S1 Sc2 Zr1 (space group C2/m) by r2SCAN -> elastic Debye temperature 288.1 K
C1 Sb2 Ti6 (space group Fm-3m) by HSE12s -> computed band gap 0.00 eV
O6 Pt1 Ra2 Sr1 (space group Fm-3m), (110) surface plane, 12.1 Å thick film by mBEEF (remark: doubtful: it includes the strain energy of another functional's geometry) -> surface energy 0.89 J/m2
C1 Ge5 Si5 Sn1 (space group Pmm2) by HSE06 -> density of states within about 0.4 eV of the Fermi level 0.066 states/eV per atom
Nb1 Pt1 Si1 (space group Pnma), (010) surface plane, 3.8 Å thick film by BEEF-vdW -> density of states within about 0.2 eV of the Fermi level 0.744 states/eV per atom
La2ScPdO6 (space group C2/m), S substituting for O (4-fold site), 1 in 18 by HSE06 (remark: doubtful: the cell isn't fully relaxed) -> substitution energy 2.00 eV
Sr2CuGaO3S (space group P4/nmm), (100) surface, 5.8 Å film by HSE06 -> electron affinity 2.77 eV
Li2LaAlO4 (space group I-42m), Cd substituting for Li, 1 in 8 by HSE12 -> computed widest gap near the Fermi level 3.974 eV, computed gap between filled and empty levels 0.865 eV, net spin moment of the cell 1 μB, largest spin moment on one atom 0.162 μB
Au2 Pd7 (space group P-31m), neutral Au vacancy defect, gold-rich, 27 atoms/cell by MACE-MPA-0 (machine-learned potential) -> formation energy 1.26 eV
Al4 La1 Nb2 (space group I4/mmm), neutral Nb vacancy defect, supercell of 28 atoms by r2SCAN -> mean outward shift of the defect site's first shell of neighbours 0.106 Å, largest shift of a host atom 0.254 Å
Al5 As6 Ga2 P1 (space group Cm), neutral Al vacancy defect (site 4 of 5), supercell of 28 atoms by DD-r²SCANH -> computed widest gap near the Fermi level 1.202 eV, computed gap between filled and empty levels 0.000 eV
LaCrS3 (space group Pnma), (001) surface, 6.5 Å film by r²SCAN+rVV10 -> surface energy 1.06 J/m2
Al1 Ni1 (space group I4$_1$/amd) by r²SCAN+rVV10 -> density of states within about 0.4 eV of the Fermi level 0.260 states/eV per atom
Mo1 Nb4 W5 (space group P4/mmm) by PBEsol -> bulk modulus 261 GPa
Ru (space group R-3m) by EAM (force field) -> volume 14.1 Å³/atom [measured: Ru (P63/mmc): volume 13.57 Å³/atom (diffraction)]
post-perovskite NaZnF3 (space group Cmcm), neutral Zn-on-Na antisite, 30-atom cell by PBEsol+SOC (remark: doubtful) -> net spin moment of the cell 0.481 μB, largest spin moment on one atom 0.172 μB, largest orbital moment on one atom, in size 0.000 μB
CsAsH (space group C2/m) by r²SCAN+D3(BJ)+SOC -> hole mass (harmonic mean over directions) 0.606 m_e
LaIrSbO6 (space group P312), (11-20) surface, 5.3 Å film by PBEsol -> computed band gap 0.26 eV
Cu2 Mg1 S2 Se2 Si1 (space group Fmm2), (110) surface plane, 11.0 Å thick film by r²SCAN+SOC (remark: doubtful: it includes the strain energy of another functional's geometry) -> surface energy 0.71 J/m2
La2 O6 Sn1 Sr1 (space group P2$_1$/c) by r2SCAN -> electron effective mass 0.52 m_e
Se8 Ti3 Zr1, neutral Se vacancy defect (next to 2 Ti and 1 Zr) in a sheet, supercell of 36 atoms by r²SCAN+rVV10 (remark: doubtful: the moment doesn't fit the electron count, so bands are partly filled on this k-mesh) -> net spin moment of the cell 1.003 μB, largest spin moment on one atom 0.263 μB
Ca4 La1 Te8 Y3 (space group R-3m), Se dopant on a Te site (next to 3 Ca, 1 La and 2 Y), site fraction 1/16 by PET-OMat-S (machine-learned potential) -> substitution energy -0.66 eV
Hf1 La3 Sb5 (space group P6$_3$/mcm) by r2SCAN -> density of states within about 0.4 eV of the Fermi level 0.283 states/eV per atom
Ca2 Cu1 Ge2 (space group C2/m), Ta dopant on a Ca site (11-fold site), site fraction 1/12 by r²SCAN+D3(BJ)-ATM -> substitution energy 2.43 eV